A two-dimensional structure of ordered SiAs<sub>0.5</sub>P<sub>0.5</sub> (+4% equibiaxial in-plane strain) was studied in HSE06, where its calculated band gap equals 2.14 eV.
tetragonal MoCu (space group P4/mmm) was studied in MACE-MPA-0 (machine-learned potential), where its isotropic shear modulus μ (Hill approximation) equals 56.79 GPa, its Young's modulus (Voigt–Reuss–Hill average) equals 157.5 GPa, its VRH Poisson's ratio equals 0.387, its longitudinal wave speed c<sub>L</sub> in a polycrystal equals 5.683 km s⁻¹, its speed of sound (shear waves, polycrystal) equals 2.441 km s⁻¹ and its Debye temperature from elastic constants equals 341.6 K.
Zn2TiGeO6 (space group R3) was studied in rigid-ion Morse (force field), where its C44 equals 51.22 GPa.
Within GGA-PBE, orthorhombic ScNbH<sub>2</sub> (space group Pmmm) (ε_[100] = +1.6%, uniaxial) is found to have a density of states within about 0.2 eV of the Fermi energy of 0.477 states/eV per atom, a Fermi-surface average of v<sub>F</sub> of 3.107 10⁵ m/s, a strain energy per atom of 1.828 meV atom⁻¹ and a uniaxial stress (+ tensile, − compressive) of 3.124 GPa.
Within RPBE+D3, monoclinic PbSiCl<sub>6</sub> (space group C2) (remark: doubtful) is found to have an electron effective mass m* of 1.91 m0.
orthorhombic MnNi<sub>3</sub>Cr<sub>8</sub>O<sub>16</sub> (space group Pmm2) was studied in PBE+U, where its highest spin magnetic moment among all atomic sites equals 4.560 μ_B.
Experiment gives Au (Fm-3m) a volume of 16.88 Å³/atom (293 K, diffraction). cubic gold (space group Im-3m) was studied in GGA-PBE, where its mean atomic volume equals 18.0 Å³ per atom.
Cd6S3SeTe2 (space group P3m1) was studied in GGA-PBEsol, where its E<sub>form</sub> equals -0.48 eV/atom.
Within PBE+U, trigonal K<sub>3</sub>NiV<sub>2</sub>O<sub>8</sub> (space group P-3m1) is found to have a magnetic moment per atom of 0.21 μB per atom.
Within GGA-PBEsol, hexagonal Ga<sub>2</sub>AlN<sub>3</sub> (space group P6<sub>3</sub>mc) is found to have a mean atomic volume of 11.1 Å³ per atom.
Within GGA-PBEsol, HfTi2NiSi4 (space group Pm) (-2% biaxial strain in the (010) plane) is found to have a calculated band gap of 0.00 eV.
Within revPBE, NaYBi6 (space group P4/mmm) (-3% biaxial strain in the (001) plane) is found to have a mean atomic volume of 31.6 Å³ per atom.